First-principles data

At the r2SCAN+D3(BJ) level, Bi3S3O2 in I4/mmm, No. 139 (uniaxial [100] strain of +3%) shows a cell volume per atom of 20.7 Å^3/atom. Experimentally, unstrained Bi3S3O2 (I4/mmm) has a volume of 20.31 Å³/atom (diffraction).
At the MACE-MPA-0 (machine-learned potential) level, AlB2-type CrB2 in P6/mmm (+2.25% biaxial strain in the (11-20) plane) (remark: without LO-TO splitting) shows a maximum zone-center phonon frequency (no LO-TO splitting) of 904 1/cm.
According to PET-OMat-S (machine-learned potential), MgNiP in I4/mmm has a G_VRH of 51.77 GPa, an E_Hill of 133.7 GPa, a single-crystal elastic constant C11 of 173.4 GPa, a single-crystal elastic constant C12 of 74.37 GPa, a single-crystal elastic constant C13 of 68.93 GPa and a single-crystal elastic constant C33 of 191.1 GPa.
At the PBEsol+DMFT level, NbNi in P4/mmm shows a largest long-lived d-shell local moment in the paramagnetic state of 0.138 μ_B, a maximum short-time (τ = 0) d-shell moment of 1.744 μ_B and a quasiparticle mass enhancement factor m*/mb of 1.267.
According to DFT-r2SCAN, KHI2 in P6_3/mmc, No. 194 has a formation energy per atom of -0.93 eV/atom.
At the SevenNet-l3i5+D3(BJ) (machine-learned potential) level, CuAu-ordered CuInS2 in P-4m2 (+1.5% biaxial strain in the (110) plane) shows an E_strained − E_unstrained of 1.726 meV atom⁻¹ and a mean in-plane stress (negative in compression) of 0.858 GPa.
According to GAM, Ba2Sr2Ca4Si3Ge in I4mm, No. 107 has a formation energy per atom of 0.01 eV/atom.
According to DFT-HSE06, NbPdCu4 in F-43m has a bulk modulus B0 of 173 GPa.